{"formula": "As2SeS2", "case": "sheet", "xc": "RPBE", "mean electron mass [electron masses]": 1.16}
{"formula": "Al5InN6", "sg": "P-3m1", "xc": "LDA", "energy of formation [eV per atom]": -1.27}
{"formula": "monoclinic W-Ta compound W3Ta", "sg": "P2/m", "xc": "PBE", "volume [Å³ per atom]": 16.6}
{"formula": "rhombohedral Au-Cu-Sn compound AuCuSn2", "sg": "R3", "case": "+1% (0001) biaxial strain", "xc": "PET-OMAD-S (machine-learned potential)", "energy relative to the unstrained cell [meV/atom]": 1.661, "mean in-plane stress, positive in tension [GPa]": 1.298}
{"formula": "cubic germanium nitride", "sg": "I-43d", "xc": "PBEsol", "remark": "without LO-TO splitting", "top optical phonon [cm⁻¹]": 834, "measured": "Ge3N4 (Fd-3m): highest zone-centre phonon = 856 cm⁻¹ (powder, Raman spectroscopy)"}
{"formula": "In3Al3PAs5", "sg": "P3m1", "case": "-3% biaxial strain in the (0001) plane", "xc": "HSE06@PBE", "calculated smallest direct gap [eV]": 1.289}
{"formula": "dyscrasite (Ag3Sb)", "sg": "Pmm2", "case": "+2% (100) biaxial strain", "xc": "PW91", "density of states within about 0.2 eV of the Fermi level [states/eV per atom]": 0.320}
{"formula": "rock salt sodium fluoride", "xc": "PBE+D3(BJ)", "Poisson's ratio (Hill average)": 0.249, "longitudinal speed of sound in a polycrystal [km/s]": 5.744, "transverse speed of sound in a polycrystal [km/s]": 3.321, "elastic Debye temperature [K]": 474.7, "measured": "Poisson's ratio = 0.24, longitudinal speed of sound = 5.66 km/s (cubic, single crystal, 298 K), transverse speed of sound = 3.34 km/s (rock salt, polycrystal), Debye temperature = 492 K (from elastic constants at 4.2 K)"}
{"formula": "cubic Pt-Pd compound PtPd", "sg": "Pm-3m", "xc": "PBEsol", "volume [Å³ per atom]": 14.9}
{"formula": "rhombohedral Cd2GeO6Sn", "sg": "R3", "case": "-0.5% (0001) biaxial strain", "xc": "PBE+D3+SOC", "mean electron mass [electron masses]": 0.14}
{"formula": "tetragonal hafnium zirconium oxide (HfZr4O10)", "sg": "I4/m", "xc": "PET-OMat-S+D3(BJ) (machine-learned potential)", "volume [Å³ per atom]": 10.9}
{"formula": "Rb2Ge2Br3I3", "sg": "Cm", "case": "on the lattice of Cs2Ge2Br3I3", "xc": "optB88-vdW", "calculated band gap [eV]": 0.63}
{"formula": "trigonal cadmium zinc selenide (CdZnSe2)", "sg": "P3m1", "xc": "PBE", "volume [Å³ per atom]": 26.5}
{"formula": "SnZrS2Se2", "sg": "P3m1", "xc": "PBE+D3(BJ)", "energy of formation [eV per atom]": -0.97}
{"formula": "sillimanite (Al2O5Si)", "case": "-0.8% (100) biaxial strain", "xc": "PBEsol", "mean electron mass [electron masses]": 0.42}
{"formula": "SrGeS3", "sg": "R32", "xc": "PBE", "volume [Å³ per atom]": 24.4}